{"formula": "Pt4MgGa5", "sg": "No. 8", "case": "ε_[001] = +2%, uniaxial", "xc": "HSE", "density of electronic states g(E) within roughly 0.2 eV on either side of the Fermi level [states/eV per atom]": 0.219, "energy relative to the unstrained structure [meV/atom]": 2.852, "uniaxial stress (+ tensile, − compressive) [GPa]": 2.610}
{"formula": "MoWB4", "sg": "R-3m", "case": "R-3m order with 14% unlike pairs", "xc": "r²SCAN", "formation energy [eV per atom]": -0.39}
{"formula": "Lu2Mn2O3Se2", "sg": "No. 139", "xc": "GGA-PBEsol", "remark": "not the ground state", "crystal density [g cm⁻³]": 8.231, "mean nearest-neighbor separation [Å]": 2.208, "lattice parameter a [Å]": 3.824, "c-axis length [Å]": 18.37, "mean bond length between the Mn site and its 2 nearest neighbours [Å]": 1.912}
{"formula": "Nb2SSeTe2", "sg": "P3m1", "case": "-0.5% biaxial strain in the (0001) plane", "xc": "rVV10", "density of electronic states g(E) within roughly 0.4 eV on either side of the Fermi level [states/eV per atom]": 0.798, "energy relative to the unstrained structure [meV/atom]": 0.575, "mean biaxial stress (tension positive) [GPa]": -0.756}
{"formula": "PdBiSn", "sg": "R3m", "xc": "r²SCAN", "formation energy [eV per atom]": -0.08}
{"formula": "Sr2Au2InGa5", "sg": "No. 5", "xc": "BLYP", "formation energy [eV per atom]": -0.54}
{"formula": "aluminum monoselenide (AlSe)", "case": "isolated sheet, in-plane εxx = εyy = -1%", "xc": "HSE06@PBE", "CBM depth below vacuum [eV]": 3.55}
{"formula": "CeAs5", "sg": "No. 11", "xc": "GGA-PBEsol", "formation energy [eV per atom]": -0.41}
{"formula": "Hf4ZrSe10", "case": "sheet", "xc": "r²SCAN", "mh* (harmonic average over directions) [m₀]": 0.199}
{"formula": "Na2LiMnH6", "sg": "No. 164", "xc": "MS-B86bl", "total magnetic moment per atom [μ_B/atom]": 0.20}
{"formula": "MgTe", "sg": "R-3m", "measured": "MgTe (F-43m): band gap 3.5 eV (quoted in the Experimental column of Table 1)", "xc": "HSE06+D3(BJ)", "calculated minimum direct band gap [eV]": 2.893, "mh* (harmonic average over directions) [m₀]": 0.375}
{"formula": "MoRu4Al3", "sg": "No. 65", "xc": "r²SCAN", "density of electronic states g(E) within roughly 0.4 eV on either side of the Fermi level [states/eV per atom]": 0.331}
{"formula": "nickel disulfide (NiS2)", "sg": "No. 186", "case": "ε_[11-20] = -1.2%, uniaxial", "measured": "unstrained NiS2 (vaesite, Pa-3): band gap 0.3 eV (300 K, approximate value)", "xc": "rVV10", "calculated electronic band gap [eV]": 0.00}
{"formula": "Ni2Se3", "sg": "No. 148", "case": "-1% (0001) biaxial strain", "xc": "GGA-PBEsol", "volume [Å³ per atom]": 16.4}
{"formula": "Fe3Sn2", "sg": "No. 166", "case": "+3% biaxial strain in (0001), no Poisson relaxation", "measured": "unstrained Fe3Sn2 (R-3m): ordered moment 2.1 μB (single crystal, for Fe, 5 K, saturation magnetization per Fe)", "xc": "mBEEF", "density of electronic states g(E) within roughly 0.2 eV on either side of the Fermi level [states/eV per atom]": 0.435, "electron spin polarization in an energy window around EF [%]": -6.36, "highest spin magnetic moment among all atomic sites [Bohr magnetons]": 2.485}
{"formula": "YIn3N4", "sg": "No. 221", "case": "in the ScIn3N4 lattice", "xc": "GGA-PBEsol", "longitudinal acoustic velocity (polycrystalline average) [km/s]": 6.898, "polycrystalline transverse sound velocity [km/s]": 3.889, "Debye temperature ΘD from the average sound velocity [K]": 559.4}